{"compound": "cubic diamond (C)", "system": "at 9 GPa", "method": "DFT (PBEsol)", "bulk modulus B [GPa]": 483, "observed": "C (diamond, Fd-3m) at ambient pressure: bulk modulus = 420 GPa (single crystal)"}
{"compound": "cubic LiRhIn2", "space_group": "Fm-3m, cubic", "method": "DFT-LDA", "bulk modulus B [GPa]": 118}
{"compound": "L1₂-ordered AgPt3", "method": "DFT (PBEsol)", "bulk modulus B [GPa]": 241}
{"compound": "rhombohedral AlBP2", "space_group": "R3m, rhombohedral", "system": "(11-20) biaxial strain, ε = -1.5%", "method": "DFT (PBEsol)", "bulk modulus B [GPa]": 118}
{"compound": "rhombohedral Sc4C3", "space_group": "R-3m, rhombohedral", "method": "DFT (PBEsol)", "bulk modulus B [GPa]": 123, "observed": "Sc4C3 (I-43d): bulk modulus = 157 GPa"}
{"compound": "cubic RbAg3Cl4", "space_group": "Pm-3m, cubic", "method": "DFT (PBEsol)", "bulk modulus B [GPa]": 39}
{"compound": "trigonal HfWC", "space_group": "P3m1, trigonal", "method": "DFT (PBEsol)", "bulk modulus B [GPa]": 248}
{"compound": "trigonal NiRu2Ga3", "space_group": "P-3m1, trigonal", "method": "DFT (PBEsol)", "bulk modulus B [GPa]": 211}
{"compound": "YS", "space_group": "Fm-3m", "system": "on the lattice of YSe", "method": "r2SCAN meta-GGA", "bulk modulus B [GPa]": 56, "observed": "unstrained YS (Fm-3m): bulk modulus = 96.95 GPa"}
{"compound": "trigonal InAl2As3", "space_group": "P3m1, trigonal", "method": "DFT (PBEsol)", "bulk modulus B [GPa]": 66}
{"compound": "B1 LiBr", "system": "at 5 GPa", "method": "DFT (PBEsol)", "bulk modulus B [GPa]": 49, "observed": "LiBr (NaCl structure, Fm-3m): bulk modulus = 24.27 GPa (Murnaghan fit to 45 kbar, piston displacement compression)"}
{"compound": "cubic TiNbMoRh", "space_group": "F-43m, cubic", "method": "SevenNet-0 (machine-learned potential)", "bulk modulus B [GPa]": 208}